{"formula": "Re3Ir", "sg": "I4/mmm", "case": "-1% biaxial strain in the (001) plane", "xc": "DFT (r2SCAN)", "lattice strain Δd/d0 of the (001) planes [%]": 0.847}
{"formula": "TlBiOSe", "sg": "P4/mmm", "xc": "SevenNet-l3i5 (machine-learned potential)", "average volume per atom [A^3/atom]": 24}
{"formula": "TaSiC2", "sg": "Pmm2", "xc": "DFT-LDA", "average volume per atom [A^3/atom]": 11}
{"formula": "Ag2CuSn", "sg": "I-4m2", "xc": "DFT (PBEsol)", "ΔEf [eV/atom]": 0.0}
{"formula": "ordered Sn0.5Si0.5C", "sg": "I-42d", "xc": "HSE06@PBE", "calculated lowest direct band-gap energy E_dir [eV]": 2.090}
{"formula": "ScSbI6", "case": "sheet", "xc": "DFT (PBEsol)", "avg. NN distance rNN [Å]": 2.883, "thickness between the outermost atoms [Å]": 3.380, "a-axis lattice constant [Å]": 7.349, "mean distance between the scandium site and the 6 closest atoms [Å]": 2.866}
{"formula": "Ba2MnSnO6", "sg": "P-3m1", "case": "-1% uniaxial strain along [0001]", "xc": "DFT (PBE)", "net magnetic moment μ [μB/atom]": 0.3}
{"formula": "ordered Cd0.5Zn0.5SiO3", "sg": "R3", "case": "+4.5% biaxial strain in the (0001) plane, other dimensions held", "xc": "DFT (PBEsol)", "remark": "doubtful", "directionally averaged hole effective mass (harmonic mean) [m₀]": 2.620}
{"formula": "ordered Sn0.125Si0.875C", "sg": "Pm", "case": "+4.5% shear strain between [010] and [001]", "xc": "PET-MAD-S 1.6 (machine-learned potential)", "ΔE vs. the undeformed cell [meV/atom]": 9.298, "shear stress [GPa]": 6.075}
{"formula": "CuGe2SnTe5", "sg": "P3m1", "xc": "rev-vdW-DF2", "average volume per atom [A^3/atom]": 27}
{"formula": "Cd5MgS5Se", "sg": "P31m", "xc": "DFT (r2SCAN)", "density [g/cc]": 4.484, "avg. NN distance rNN [Å]": 2.516, "a-axis lattice constant [Å]": 7.215, "lattice constant c [Å]": 6.783, "mean distance between the magnesium site and the 4 closest atoms [Å]": 2.491}
{"formula": "Ba3Sn2", "sg": "P43212", "case": "-0.5% uniaxial strain along [001]", "xc": "DFT (PBEsol)", "remark": "doubtful: the k-points may have missed a band edge, or a crossing of bands", "calculated band gap [eV]": 0.4}
{"formula": "Y2MnFeO6", "sg": "P-6m2", "case": "at 4 GPa", "xc": "DFT (r2SCAN)", "remark": "not the ground state", "net magnetic moment μ [μB/atom]": 0.9}
{"formula": "ilmenite-type LiAsO3", "case": "-0.8% biaxial strain in the (0001) plane", "xc": "DFT (PBEsol)", "a-axis lattice constant [Å]": 4.808, "lattice constant c [Å]": 14.26, "density [g/cc]": 4.534, "avg. NN distance rNN [Å]": 1.863, "shortest As nearest-neighbour distance [Å]": 1.832, "longest As–X distance (X = first-shell neighbor) [Å]": 1.864, "lab value": "unstrained LiAsO3 (C2/c): density = 3.66 g/cm³ (single crystal, pycnometry); unstrained LiAsO3 (R-3): a = 4.808, c = 14.21 Å (diffraction)"}
{"formula": "HfZr3S4O4", "sg": "Cmmm", "xc": "MACE-MPA-0 (machine-learned potential)", "average volume per atom [A^3/atom]": 17}
{"formula": "B2 TiRu", "sg": "Pm-3m", "xc": "revPBE", "average DOS within approximately ±0.2 eV of the Fermi level [states/eV per atom]": 0.255, "Fermi-surface average of vF [10⁵ m/s]": 6.908, "Hill shear modulus [GPa]": 108.1, "Young's modulus (Voigt–Reuss–Hill average) [GPa]": 276.4, "elastic modulus C11 [GPa]": 404.7, "elastic modulus C12 [GPa]": 110.1}
{"formula": "MoN", "sg": "P63/mmc", "xc": "rSCAN", "N(EF) [states/eV per atom]": 0.341}
{"formula": "KAg3Se2", "sg": "C2/m", "case": "+3% biaxial strain in the (010) plane", "xc": "DFT (r2SCAN)", "ΔE vs. the undeformed cell [meV/atom]": 6.814, "average in-plane normal stress (+ tensile, − compressive) [GPa]": 1.475}
{"formula": "α-quartz SiO2", "sg": "P3221", "case": "+1.5% uniaxial strain along [0001]", "xc": "non-SCC DFTB (tight binding)", "ΔE vs. the undeformed cell [meV/atom]": 0.585, "axial stress under uniaxial loading (tensile positive) [GPa]": 1.012}
{"formula": "SnSi5C6", "sg": "P3m1", "case": "-1.6% biaxial strain in the (0001) plane", "xc": "GFN1-xTB (tight binding)", "directionally averaged hole effective mass (harmonic mean) [m₀]": 1.181, "ΔE vs. the undeformed cell [meV/atom]": 9.486, "average in-plane normal stress (+ tensile, − compressive) [GPa]": -8.390}
{"formula": "vacancy-ordered double perovskite Cs2PdI6", "case": "-2% uniaxial strain along [110]", "xc": "DFT (PBEsol)", "remark": "without LO-TO splitting", "ω_max(Γ) [cm-1]": 202}
{"formula": "CrMn5GaGe", "sg": "Amm2", "case": "+1.8% shear strain between [001] and [010]", "xc": "DFT (PBEsol)", "remark": "doubtful", "calculated band gap [eV]": 0.0}
{"formula": "fcc Cu", "xc": "AM05", "B0 [GPa]": 163, "lab value": "bulk modulus = 142 GPa (isothermal)"}
{"formula": "cubic perovskite LaAlO3", "case": "+4.5% biaxial strain in the (111) plane", "xc": "PBE+D3(BJ)", "average volume per atom [A^3/atom]": 12, "lab value": "unstrained LaAlO3 (Pm-3m): volume = 11.11 Å³/atom (diffraction)"}
{"formula": "PtRuNi2Si4", "sg": "Pm", "case": "-0.8% biaxial strain in the (001) plane", "xc": "PET-OMAD-S (machine-learned potential)", "average volume per atom [A^3/atom]": 13}
{"formula": "Hf4CoIr3Sb4", "sg": "P-43m", "case": "+1.5% uniaxial strain along [111]", "xc": "DFT (r2SCAN)", "directionally averaged hole effective mass (harmonic mean) [m₀]": 0.320, "ΔE vs. the undeformed cell [meV/atom]": 2.904, "axial stress under uniaxial loading (tensile positive) [GPa]": 3.079}
{"formula": "Mo2IrCu", "sg": "Pmm2", "xc": "DFT (PBEsol)", "longest Ir–X distance (X = first-shell neighbor) [Å]": 2.793}
{"formula": "Ge2Bi2Te5", "sg": "Cm", "xc": "PET-OMat-S (machine-learned potential)", "remark": "without LO-TO splitting", "ω_max(Γ) [cm-1]": 167}
{"formula": "ordered Cd0.25Zn0.75Se0.5Te0.5", "sg": "Pm", "xc": "DFT-LDA", "CBM effective mass [m₀]": 0.06}
{"formula": "TiAl", "sg": "P-6m2", "xc": "rSCAN", "average volume per atom [A^3/atom]": 16}
{"formula": "Co3Au", "sg": "Pm-3m", "case": "+4.5% uniaxial strain along [111]", "xc": "DFT (PBEsol)", "net magnetic moment μ [μB/atom]": 1.3}
{"formula": "Cu2NiF4", "sg": "Imma", "xc": "PBE+U", "maximum site-projected spin moment [μ_B]": 1.830}